DFT (PBE) run on AsIn3P2 (space group I-4m2, #119) finished: energy of formation = -0.2 eV/atom
DFT (r2SCAN) run on Mn3NiO8Si2 (space group Imma, #74) finished: theoretical gap between filled and empty bands at the mesh's k-points, which can be wider than the band gap (0 if under 0.1 eV) = 0.54 eV
DFT (PBEsol) run on KYTiO4 (space group P4/nmm) (remark: doubtful) finished: hole mass (harmonic mean over directions) = 2.286 m_e
DFT (PBEsol) run on Cs2AuBiBr6 (space group P4/mmm), at 3 GPa finished: lattice constant a = 5.455 Å, lattice constant c = 10.97 Å, density = 5.854 g/cm³, mean distance to the nearest neighbour = 2.902 Å, shortest distance from Au to its first shell of neighbours = 2.702 Å, longest distance from Au to its first shell of neighbours = 2.727 Å
DFT (PBE) run on GaTe, ultrathin sheet finished: hole mass (harmonic mean over directions) = 1.867 m_e
DFT (PBE) run on InCu7O4 (space group C2/m) finished: energy of formation = -0.4 eV/atom
DFT (LDA) run on AlTaCo6 (space group P4/mmm) finished: density = 10.76 g/cm³, mean distance to the nearest neighbour = 2.449 Å, lattice constant a = 3.544 Å, lattice constant c = 6.902 Å, mean distance from the Al site to its 12 nearest neighbours = 2.455 Å
DFT (PBEsol) run on BaCaO6Ti2 (space group Fm-3m, #225), fixed BaSrTi2O6 cell finished: mean electron mass = 0.55 m_e
DFT (PBE) run on CsBiSeTe (space group Pmm2) finished: lattice constant a = 4.807 Å, lattice constant b = 4.879 Å, lattice constant c = 8.798 Å, density = 4.414 g/cm³, mean distance to the nearest neighbour = 3.071 Å
HSE06@PBE run on GaPSe4 (space group I-4, #82), under biaxial strain of -3.6% in the (001) plane, other dimensions fixed finished: theoretical smallest direct gap = 2.730 eV
PBE+SOC run on K5NaS3 (space group P-62m, #189) (remark: doubtful) finished: hole mass (harmonic mean over directions) = 0.918 m_e
rSCAN run on ZrTiO4 (space group P-4m2), at 10 GPa (remark: doubtful) finished: mean electron mass = 1.07 m_e
DFT (PBE) run on η-AuSn4 (space group Ccce, #68), ε_biax = -2.25% in the (001) plane finished: volume = 26 Å³/atom; vs experiment: unstrained AuSn4 (Aea2): volume = 24.84 Å³/atom (diffraction)
DFT (PBEsol) run on PtGe (space group F-43m), on the lattice of SnGe (remark: without LO-TO splitting) finished: top optical phonon = 121 cm-1
PBE+D3(BJ) run on Mo3NbS8 (space group Pmm2, #25) finished: volume = 17 Å³/atom
SevenNet-0 (machine-learned potential) run on Li2TaNbO6 (space group R-3), -2% uniaxial strain along [1-100] finished: volume = 11 Å³/atom
DFT (PBEsol) run on Hf2WVO8 (space group Cmmm) finished: energy of formation = -2.8 eV/atom
DFT (PBEsol) run on AsBrHgMg (space group R3m, #160) finished: lattice constant a = 4.442 Å, lattice constant c = 21.05 Å, density = 5.260 g/cm³, mean distance to the nearest neighbour = 2.567 Å
DFT (PBE) run on AlLi3SrTe4 (space group P-43m, #215), ε_biax = +1% in the (001) plane finished: density = 3.707 g/cm³, mean distance to the nearest neighbour = 2.799 Å, shortest distance from Al to its first shell of neighbours = 2.662 Å, longest distance from Al to its first shell of neighbours = 2.662 Å, strain normal to the (001) plane = -0.968 %
DFT (PBE) run on B4N3P (space group P-43m, #215) finished: mean electron mass = 0.36 m_e
GW (G₀W₀@PBE) run on fluorite-type Br2Sr finished: theoretical smallest direct gap = 6.611 eV
DFT (PBEsol) run on Li2O3Si (space group Cmc21, #36), ε_biax = -2.4% in the (001) plane finished: hole mass (harmonic mean over directions) = 2.659 m_e, energy relative to the unstrained cell = 6.607 meV/atom, mean in-plane stress, positive in tension = -4.237 GPa
DFT (r2SCAN) run on C2SiTi (space group R3m, #160), ε_biax = +2% in the (0001) plane finished: hole mass (harmonic mean over directions) = 1.344 m_e, energy relative to the unstrained cell = 11.65 meV/atom, mean in-plane stress, positive in tension = 7.688 GPa
DFT (PBE) run on ordered Mg0.5Zn0.5O (space group P3m1, #156), ε_biax = +0.5% in the (0001) plane finished: lattice constant a = 3.316 Å, lattice constant c = 5.180 Å, density = 4.095 g/cm³, mean distance to the nearest neighbour = 2.000 Å, shortest distance from Zn to its first shell of neighbours = 2.012 Å, longest distance from Zn to its first shell of neighbours = 2.012 Å